Calculated properties

| Crystal | Symmetry | System | Theory | Remark | Result | lab value |
|---|---|---|---|---|---|---|
| orthorhombic AgSn₈Sb | C222, no. 21 | - | DFT-PBE | doubtful | D(E) averaged from about 0.2 eV below to about 0.2 eV above E_F 0.537 states/eV per atom | - |
| GaAlB2N4 | P3m1 | -1.5% biaxial strain in the (0001) plane | DFT-PBEsol | - | directional harmonic mean hole mass ⟨1/m_h*⟩⁻¹ 1.062 m_0; strain energy 7.190 meV per atom; mean in-plane stress σ_∥ (positive = tensile) -9.149 GPa | - |
| InAlO3 | I4/mcm | - | vdW-DF-cx | doubtful: it includes the strain energy of another functional's geometry | enthalpy of formation -2.4 eV atom⁻¹ | - |
| Ca2TaTiO6 | Fm-3m | - | DFT-PBEsol | - | calculated E_gap 0.0 eV | - |
| Ga3In2P5 | R3m | - | PET-OMAD-S (machine-learned potential) | - | bulk modulus K 71 GPa | - |
| monoclinic Ti₃Se₂O₄ | C2, no. 5 | -1.5% equibiaxial strain in (001) | PBE0 | - | calculated E_gap 3.1 eV | - |
| trigonal PbGe₂SnTe₅ | P3m1, no. 156 | +1% equibiaxial strain in (0001) | rev-vdW-DF2 | - | atomic volume 30 Å^3/atom | - |
| orthorhombic WRe | Cmmm, no. 65 | under biaxial strain of +2% in the (100) plane, other dimensions fixed | DFT (r2SCAN) | doubtful: differences from other cells or methods may come from unequal k-meshes, smearings or other settings | lowest zone-center optical phonon frequency (negative if imaginary) 85.47 cm^-1 | - |
| hexagonal SrPtAs | P6₃/mmc, no. 194 | ε = -3.6% along [1-100], all other strain components zero | DFT-PBE | - | calculated E_gap 0.0 eV | unstrained SrPtAs (P63/mmc): band gap 0 eV (a metal, no gap) |
| tetragonal BaCaTi₂O₆ | P4/mmm, no. 123 | +1% [110] uniaxial strain | DFT-PBEsol | - | atomic volume 12 Å^3/atom | - |
| orthorhombic BiNbSe₄ | Cmmm, no. 65 | - | PET-OMat-S (machine-learned potential) | - | enthalpy of formation -0.3 eV atom⁻¹ | - |
| cubic Hf₃SnO₈ | P-43m, no. 215 | - | MACE-MPA-0+D3(BJ) (machine-learned potential) | - | shear modulus (VRH average) 46.06 GPa; modulus of elasticity (Hill average) 129.5 GPa; C11 389.7 GPa; C12 149.4 GPa; C44 21.05 GPa; ν_VRH 0.406 | - |
| rhombohedral NbTaC₂ | R-3m, no. 166 | - | DFT-PBEsol | - | theoretical density 11.25 g/cc; average nearest-neighbour interatomic distance 2.219 Å; lattice parameter along the a axis 3.143 Å; c-axis lattice parameter 15.41 Å; mean Nb-site bond distance (CN = 6) 2.232 Å | - |
| tetragonal Ni₂AlO₄ | I4₁/amd, no. 141 | - | HSEsol | not the ground state | largest on-site spin moment 1.454 μB | - |
| GeHf5N8 | I-4 | - | mBJ | - | calculated E_gap 2.9 eV | - |
| rhombohedral ZrGeSi₄N₈ | R3m, no. 160 | - | PET-MAD-S 1.6 (machine-learned potential) | - | atomic volume 9 Å^3/atom | - |
| orthorhombic TaRuRhCo | Pmmm, no. 47 | under 7.5 GPa pressure | DFT (r2SCAN) | - | D(E) averaged from about 0.2 eV below to about 0.2 eV above E_F 0.804 states/eV per atom; mean carrier speed at the Fermi energy 4.111 10⁵ m/s | - |
| hexagonal InS | P6₃/mmc, no. 194 | - | PET-OMat-S+D3(BJ) (machine-learned potential) | - | C44 10.82 GPa | - |
| orthorhombic BaSrHf₂O₆ | Amm2, no. 38 | - | hybrid DFT (HSE06) | - | calculated E_gap 4.4 eV | - |
| trigonal AuGaSe₂ | P3m1, no. 156 | under 3 GPa pressure | DFT (LDA) | - | D(E) averaged from about 0.2 eV below to about 0.2 eV above E_F 0.308 states/eV per atom | - |
| trigonal ZrSiC₂ | P3m1, no. 156 | - | DFT (r2SCAN) | doubtful | directional harmonic mean hole mass ⟨1/m_h*⟩⁻¹ 0.426 m_0 | - |
| tetragonal HfO₂ | P4₂/nmc, no. 137 | - | SevenNet-l3i5+D3(BJ) (machine-learned potential) | - | shear modulus (VRH average) 67.25 GPa; modulus of elasticity (Hill average) 179.9 GPa; ΔE relative to Pca21 27.19 meV per atom; ν_VRH 0.337 | HfO2 (P21/c): shear modulus 109.2 GPa (powder, sonic resonance at room temperature); HfO2 (monoclinic, P21/c): Young's modulus 240 GPa (298 K); HfO2 (phase not stated): Poisson's ratio 0.2 |
| hcp Ru | P63/mmc | +2% biaxial strain in the (0001) plane | DFT-PBEsol | - | lowest zone-center optical phonon frequency (negative if imaginary) 204.6 cm^-1 | - |
| orthorhombic W₆Ag | Fmmm, no. 69 | +1.6% equibiaxial strain in (100) | DFT-PBE | doubtful | strain energy 10.28 meV per atom | - |
| 4H-SiC | - | input structure in space group P63mc | rSCAN | doubtful: it includes the strain energy of another functional's geometry | enthalpy of formation -0.4 eV atom⁻¹ | formation enthalpy -66.6 kJ/mol (4H) |
| tetragonal CdCuCl₄ | I-4, no. 82 | - | DFT-PBEsol | - | net magnetization 0.2 μB/atom | - |
| hexagonal WSTe | P6₃mc, no. 186 | - | PBE+D3(BJ) | - | atomic volume 20 Å^3/atom | - |
| Rb6GaAlO6 | Cm | -1.2% biaxial strain in the (001) plane | DFT-PBE | - | effective mass of electrons 0.37 m_0 | - |
| tetragonal TiAlN₂ | P-4m2, no. 115 | - | WC | - | atomic volume 11 Å^3/atom | - |
| trigonal HfW₅N₆ | P-31m, no. 162 | - | MACE-MPA-0 (machine-learned potential) | - | lowest zone-center optical phonon frequency (negative if imaginary) 86.31 cm^-1 | - |
| α-LiAlO2 | R-3m | - | MACE-MPA-0 (machine-learned potential) | without LO-TO splitting | highest phonon wavenumber at q = 0 (without LO–TO splitting) 695 cm^-1 | - |
| Si2N2O | Cmc21 | -1% uniaxial strain along [100] | DFT-PBE | - | effective mass of electrons 0.46 m_0 | - |